Computed values

Calculations on palmierite-type Ba$_3$P$_2$O$_8$ with TASK yield a calculated direct band gap of 7.225 eV.

Calculations on C$_8$H$_{10}$BrNO (space group P$\bar{1}$, #2) with GW (G0W0@r2SCAN) yield a calculated direct band gap of 5.525 eV.

With HSE06+D3(BJ), we obtain for SeOCl2 (space group P21/m) (at 1 GPa) a calculated direct band gap of 4.295 eV and a median of the energy distribution of optical transitions of 7.412 eV.

With SCAN0, we obtain for Sr3Mg2Ag2Bi4 (space group P-3m1) (+2.4% biaxial strain in the (0001) plane, other dimensions held) a calculated direct band gap of 0.597 eV.

Calculations on alpha-Mg$_2$C$_3$ (P = 12 GPa) with HSE06 yield a calculated direct band gap of 3.546 eV, a hole effective mass (harmonic mean over directions) of 1.087 m0 and a median of the energy distribution of optical transitions of 6.179 eV.

With PBEsol, we obtain for Na$_3$CaYS$_4$ (space group P$\bar{4}$3m, #215) a calculated direct band gap of 3.148 eV.

With HSE06, we obtain for CdMg$_7$S$_6$Se$_2$ (space group P3m1, #156) (+3% biaxial strain parallel to (0001), zero out-of-plane strain) a calculated direct band gap of 3.284 eV, a ΔE vs. the undeformed cell of 16.46 meV atom⁻¹ and a mean in-plane normal stress in the tension-positive convention of 3.544 GPa.

Calculations on SrY$_2$Te$_4$ (space group P2/m, #10) with HSE06 yield a calculated direct band gap of 1.373 eV, a G$_{VRH}$ of 20.49 GPa, a polycrystalline Young's modulus (Hill) of 50.68 GPa, a Poisson's ratio (Voigt–Reuss–Hill average) of 0.236, a longitudinal acoustic velocity (polycrystalline average) of 3.450 km/s and a polycrystalline transverse sound velocity of 2.027 km/s.

Calculations on Ga$_7$As$_6$Sb (space group R3m, #160) (under biaxial strain of +2% in the (0001) plane) with HSE06 yield a calculated direct band gap of 0.366 eV.

With r2SCAN, we obtain for perovskite YScO$_3$ (uniaxially strained by -1% along [001]) a calculated direct band gap of 5.117 eV.

In experiments on AgAlS2 (I-42d), the band gap is 3.13 eV (single crystal, room-temperature gap). Calculations on chalcopyrite AgAlS2 (space group I-42d) with evGW0@r2SCAN yield a calculated direct band gap of 3.425 eV.

With PBEsol, we obtain for CdZn4S2Se3 (space group R3m) (-1.2% biaxial strain in the (0001) plane) a calculated direct band gap of 1.179 eV.

With HSE06+D3, we obtain for SiBr4 (space group C2/c) (at 8 GPa) a calculated direct band gap of 5.386 eV and a hole effective mass (harmonic mean over directions) of 1.172 m0.

With DD-RSH-CAM, we obtain for C$_{14}$H$_4$F$_6$N$_4$ (space group P$\bar{1}$, #2) a calculated direct band gap of 5.136 eV.

With HISS, we obtain for C$_6$H$_4$F$_8$N$_2$O$_6$ (space group P$\bar{1}$, #2) (P = 1 GPa) a calculated direct band gap of 7.323 eV.

With optB88-vdW, we obtain for NaGeBiTe$_3$ (space group P3m1, #156) (uniaxially strained by +2% along [0001]) a calculated direct band gap of 1.177 eV.

Calculations on PbGe$_2$Cl$_6$ (space group C2/m, #12) (uniaxially strained by -3% along [100]) with r2SCAN yield a calculated direct band gap of 3.154 eV.

Calculations on In4AlGa5As8Bi2 (space group C2) (+2.25% shear strain between [010] and [100]) with B3LYP (remark: doubtful: the k-mesh, or the interpolation on it, may be too coarse) yield a calculated direct band gap of 0.305 eV.

With HSE06, we obtain for Cs$_2$TlAlCl$_6$ (space group Fm$\bar{3}$m, #225) (under biaxial strain of -0.75% in the (111) plane) a calculated direct band gap of 5.202 eV, a hole effective mass (harmonic mean over directions) of 1.190 m0, a ΔE vs. the undeformed cell of 0.211 meV atom⁻¹ and a mean in-plane normal stress in the tension-positive convention of -0.139 GPa.

With HSE06+D3(BJ), we obtain for C$_2$I$_4$O$_2$Pt$_2$ (space group C2/c, #15) (P = 4 GPa) a calculated direct band gap of 2.288 eV and a hole effective mass (harmonic mean over directions) of 1.341 m0.

In the lab, In2S3 (β, I41/amd) shows a smallest direct gap of 2.03 eV (300 K, optical). Calculations on In2S3 (space group Pnma) with HSE06+D3(BJ) yield a calculated direct band gap of 2.375 eV.

With GW (G0W0@r2SCAN), we obtain for CSe$_2$ (space group Cmce, #64) a calculated direct band gap of 4.710 eV.

With sX-LDA, we obtain for BaSrO4 (space group C2/m) (at 16 GPa) a calculated direct band gap of 3.997 eV and a median of the energy distribution of optical transitions of 12.07 eV.

Calculations on Pb$_2$Mg$_2$SSe$_3$ (space group P4mm, #99) (under biaxial strain of -1.5% in the (110) plane) with SG4 yield a calculated direct band gap of 0.824 eV.

Calculations on RuN$_3$O$_3$Cl (space group P6$_3$mc, #186) with DD-RSH-CAM+SOC yield a calculated direct band gap of 4.014 eV.

Calculations on Na2Ta2Se3S (space group P3m1) (+2% biaxial strain in the (0001) plane) with HSE06 yield a calculated direct band gap of 1.269 eV, a hole effective mass (harmonic mean over directions) of 0.598 m0, a ΔE vs. the undeformed cell of 8.406 meV atom⁻¹ and a mean in-plane normal stress in the tension-positive convention of 3.530 GPa.

Calculations on CB4Cl6O (space group R3m) (at 1 GPa) with GW (G0W0@HSE06) yield a calculated direct band gap of 7.066 eV.

Calculations on CsAlS$_2$ (space group C2/c, #15) (uniaxially strained by -1.5% along [010]) with PBE0-1/3 yield a calculated direct band gap of 5.843 eV.

With HSE06, we obtain for InGa4AsPSb3 (space group P1) a calculated direct band gap of 0.654 eV.

With M06-HF, we obtain for PtSiS (space group Pca2$_1$, #29) a calculated direct band gap of 6.638 eV.

With HSE06, we obtain for In$_2$Al$_3$AsP$_4$ (space group R3m, #160) (under biaxial strain of -0.8% in the (0001) plane) a calculated direct band gap of 1.888 eV, a hole effective mass (harmonic mean over directions) of 0.288 m0, a ΔE vs. the undeformed cell of 1.560 meV atom⁻¹ and a mean in-plane normal stress in the tension-positive convention of -1.375 GPa.

Calculations on WMoSSe$_3$ (space group P2$_1$/m, #11) (P = 1 GPa) with GW (G0W0@PBE) yield a calculated direct band gap of 1.592 eV.